DFT results

When ordered ZnTe₀.₂₅Se₀.₇₅ [No. 160] is calculated with r²SCAN+rVV10, the bulk modulus B0 is 63 GPa.
When LaYNi2 [Amm2] is calculated with DFT-r2SCAN, the bare Drude plasma energy is 4.02 eV, the smallest principal Drude plasma energy ħω_p is 3.18 eV, the lowest bulk plasmon energy is 12.12 eV, the solar-weighted absorptance of an optically thick sample is 41 %, the luminous transmittance of a 10 nm thick film is 23 % and the hyperbolic spectral bandwidth Δ(ħω) is 0.00 eV.
When AuIn7 [Fm-3m] is calculated with DFT-r2SCAN, the reflectance at 450 nm is 89 %, the reflectance at 550 nm is 89 %, the reflectance at 633 nm is 88 % and the reflectance at 650 nm is 88 %.
We ran DFT-HSE06 on Rb₂CeUTe₄ (rubidium cerium uranium telluride) [No. 10] and found that its theoretical lowest direct bandgap is 1.05 eV.
We ran r²SCAN+rVV10 on C₈H₈ClCuN₂ [No. 2] and found that its avg. Bader vol. (N) is 13.2 Å3, its avg. Bader vol. (H) is 6.2 Å3, its avg. Bader vol. (Cu) is 21.0 Å3, its avg. Bader vol. (C) is 9.8 Å3 and its avg. Bader vol. (Cl) is 32.5 Å3.
When ordered Rb₀.₅Li₀.₅MnBr₃ [No. 15] is calculated with r²SCAN+U+rVV10, the electric field gradient (EFG) Vzz at rubidium nuclei is -2.85 ×10²¹ V/m², the η of the EFG at Rb is 0.69, the Rb quadrupolar coupling magnitude is 9.19 MHz, the highest Rb NQR frequency is 4.94 MHz, the electric field gradient (EFG) Vzz at lithium nuclei is -0.043 ×10²¹ V/m² and the η of the EFG at Li is 0.80.
When La₄Ir₃Ge (lanthanum iridium germanide) [No. 25] is calculated with DFT-r2SCAN, the dNN(Ir–Ge) is 2.60 Å and the dNN(La–Ir) is 2.88 Å.
We ran r²SCAN+SOC on TlAgZrF₆ (thallium silver zirconium fluoride) [No. 149] and found that its Eg (r2SCAN+SOC) is 3.77 eV.
When LaPdSb (lanthanum palladium antimonide) [No. 186] is calculated with DFT-HSE06, the theoretical band gap with SOC is 0.00 eV.
We ran DFT-r2SCAN on intermetallic Pt₃Ag [No. 166] and found that its volume per atom is 15.7 A^3/atom. In experiments on Pt3Ag (Pm-3m), the volume is 14.83 Å³/atom (diffraction).
When Tm₃Ni₆Si₂ (thulium nickel silicide) [No. 229] is calculated with DFT-r2SCAN, the average Bader charge of Tm is 1.43 e, the average Bader charge of Ni is -0.55 e and the average Bader charge of Si is -0.40 e.
We ran r²SCAN+rVV10 on Rb₃Mg₂SnBr₉ (rubidium magnesium tin bromide) [No. 164] and found that its theoretical direct band gap with SOC is 3.27 eV.
We ran r²SCAN+SOC on intermetallic La₂Co₂In [No. 71] and found that its MCA constant is 0.67 MJ/m³ and its magnetocrystalline anisotropy (MCA) is 0.24 meV per magnetic atom.
When PdIr2S4 [Pnma] is calculated with DFT-r2SCAN, the avg. Bader vol. (Pd) is 18.5 Å3, the avg. Bader vol. (Ir) is 16.1 Å3 and the avg. Bader vol. (S) is 17.6 Å3.
We ran r²SCAN shifted to the HSE06 gap on Ba₃Sb₂O₆ [No. 2] and found that its index of refraction at 589 nm almost perpendicular to the ab-plane is 1.99, its RI at 589 nm (vibration direction 15° from b) is 2.04 and its RI at 589 nm (vibration direction 6° from a) is 2.06.
We ran DFT-r2SCAN on Y₁₀Ge₃Bi₃ [No. 189] and found that its avg. Bader vol. (Y) is 20.3 Å3, its avg. Bader vol. (Ge) is 36.8 Å3 and its avg. Bader vol. (Bi) is 40.5 Å3.
We ran DFT-r2SCAN on La2Pt8Sn [Amm2] and found that its electronic DOS at the Fermi energy is 0.47 per eV per atom.
When intermetallic Ti₂RhAu [No. 123] is calculated with DFT-r2SCAN, the net magnetization is 0.00 Bohr magnetons per atom.
When Ca2AlSi [Amm2] is calculated with DFT-r2SCAN, the absorption cross section per unit volume of a small sphere in water from 400 to 700 nm is 17 μm²/μm³ and the absorption cross section per unit volume of a small sphere in water from 700 to 1350 nm is 4.9 μm²/μm³.
When MnCrF₅ (manganese chromium fluoride) [No. 15] is calculated with r²SCAN+U, the slope of ln(magnetic moment) vs. ln(volume) is 0.02 and the bulk modulus of elasticity is 86.3 GPa.
When Zr3Ga [I4/mmm] is calculated with DFT-r2SCAN, the resistivity–mean free path product along the worst axis is 25.1 ×10⁻¹⁶ Ω m².
We ran r²SCAN+U+rVV10 on Na₂MnCl₅ (sodium manganese chloride) [No. 63] and found that its VB1–VB2 splitting in the spin channel of the VBM is 0.00 eV.
We ran r²SCAN+U on AgPuO₅P [No. 15] and found that its energy above the convex hull is 40 meV per atom and its density ρ is 6.38 g cm⁻³.
We ran r²SCAN+rVV10 on potassium hexachlorohafnate(IV) [No. 14] and found that its theoretical lowest direct bandgap is 4.65 eV and its theoretical band gap with SOC is 4.58 eV.